Computed values

| Crystal | Symmetry | Case | experiment | Functional | Remark | Result |
|---|---|---|---|---|---|---|
| ordered MoS₀.₅Te₁.₅ | Pm, #6 | - | - | rev-vdW-DF2 | - | average DOS within approximately ±0.4 eV of the Fermi level 0.377 states/eV per atom |
| Sc2PtPdGa4 | Amm2 | (010) surface, 6.3 Å film | - | HSE06 hybrid DFT | doubtful: it includes the strain energy of another functional's geometry | γ_surf 1.64 J m⁻² |
| TaW | P4/nmm | Sc substituting for Ta, 1 in 16 | - | r2SCAN+SOC | doubtful: it includes the strain energy of another functional's geometry | substitution energy 1.26 eV |
| Y-Pd-Cu compound Y₂Pd₂Cu₃ | C2/m, #12 | (110) surface plane, t_film = 7.7 Å | - | DFT (PBEsol) | - | electron work function 3.28 eV |
| Zr₈CO₃ | C2/m, #12 | neutral vacant oxygen site (Vac(O)) (site 1 of 2), relative to the pure elements, supercell of 36 atoms | - | DFT (PBEsol) | - | E_f 5.51 eV |
| Sc₂HfGe₂ (scandium hafnium germanide) | P4/mbm, #127 | - | - | DFT (PBEsol) | without LO-TO splitting | highest phonon wavenumber at q = 0 (without LO–TO splitting) 270 cm^-1 |
| Hf₅CN₄(100) surface | C2/m, #12 | t_film = 9.2 Å | - | HSEsol | - | electron work function 4.08 eV |
| Sc-Hf-Cu compound Sc₂HfCu | - | (110) film, thickness t ≈ 9 Å (ordered-cell indices), Mn substitution at the outermost Cu sites | - | DFT (PBEsol) | - | average DOS within approximately ±0.2 eV of the Fermi level 1.654 states/eV per atom; spin polarization ratio near the Fermi energy -33.97 %; highest spin magnetic moment among all atomic sites 3.356 Bohr magnetons |
| Cr3Si-type Mo₃Pt | - | niobium incorporated on the molybdenum sublattice (Nb(Mo)), 1-in-24 replacement | - | r2SCAN meta-GGA | - | average DOS within approximately ±0.4 eV of the Fermi level 0.965 states/eV per atom |
| MoSeTe | P6₃mc, #186 | neutral vacant molybdenum site (Vac(Mo)), relative to the pure elements, supercell of 24 atoms | - | rev-vdW-DF2 | - | E_f 3.68 eV |
| Ga₂S₃ (gallium sulfide) | I4₁md, #109 | - | Ga2S3 (Cc): formation enthalpy = -516 kJ/mol (298 K, thermochemical tables) | DFT (PBEsol) | - | heat of formation -0.67 eV per atom |
| δ-Pd2Al3 | P-3m1 | Ge substituting for Al (11-fold site), 1 in 27 | - | rev-vdW-DF2 | doubtful: it includes the strain energy of another functional's geometry | substitution energy 0.98 eV |
| Zr₄CuC₂N | R3̄m, #166 | - | - | MACE-MPA-0 (machine-learned potential) | without LO-TO splitting | highest phonon wavenumber at q = 0 (without LO–TO splitting) 539 cm^-1 |
| Mg-Zr-Pd compound MgZrPd | P31m, #157 | hafnium incorporated on the zirconium sublattice (Hf(Zr)), 1-in-9 replacement | - | DFT (PBEsol) | - | average DOS within approximately ±0.4 eV of the Fermi level 0.849 states/eV per atom |
| Nb₆SnSe₈ (niobium tin selenide) | P3̄, #147 | bromine incorporated on the selenium sublattice (Br(Se)) (6-fold site), 1-in-16 replacement | - | DFT (PBEsol) | - | substitution energy 1.20 eV |
| Cu₂PtC₆N₈H₆ | P3̄m1, #164 | neutral vacant hydrogen site (Vac(H)), relative to the pure elements, supercell of 69 atoms | - | r2SCAN meta-GGA | doubtful: it includes the strain energy of another functional's geometry | E_f 1.98 eV |